Calculated properties

Experimentally, MgSiAs2 (I-42d) has a band gap of 1.83 eV.
Task: estimate the DD-r2SCANH with spin-orbit coupling result for chalcopyrite magnesium silicon arsenide (space group I$\bar{4}$2d).
Answer: computed band gap 1.96 eV

Q: What does r2SCAN+rVV10 give for B4 magnesium monosulfide?
A: The computed band gap is 4.12 eV.

Task: estimate the r2SCAN+rVV10 result for Y$_2$Sc$_2$Tl$_2$O (space group I4/mmm).
Answer: computed band gap 0.00 eV

Q: What does r²SCAN give for RuPt7 (space group Fm-3m)?
A: The computed band gap is 0.00 eV.

Task: estimate the r²SCAN result for CaIrZn$_2$ (space group Pnma).
Answer: computed band gap 0.00 eV

Q: What does GW (G0W0@r2SCAN) give for Rb$_2$CdGeSe$_4$ (space group I$\bar{4}$2m) (start: r²SCAN)?
A: The computed band gap is 3.52 eV.

Task: estimate the HSE result for K$_4$BaTa$_6$Si$_4$O$_{26}$ (space group Amm2).
Answer: computed band gap 4.57 eV

Q: What does r²SCAN give for scandium orthotantalate (ScTaO$_4$) (space group I4$_1$md)?
A: The computed band gap is 3.73 eV.

Q: What does r²SCAN give for Ca$_2$ScGaO$_5$ (space group Ima2)?
A: The computed band gap is 3.45 eV.

Task: estimate the HSE result for Cs$_4$SrSn$_3$Se$_9$ (space group R3).
Answer: computed band gap 2.62 eV

Task: estimate the HSE result for ordered ZnPTe$_{0.125}$SeS$_{1.875}$ (space group P1).
Answer: computed band gap 2.53 eV

Q: What does HSE give for Zr$_7$N$_8$ (space group P$\bar{1}$)?
A: The computed band gap is 0.00 eV.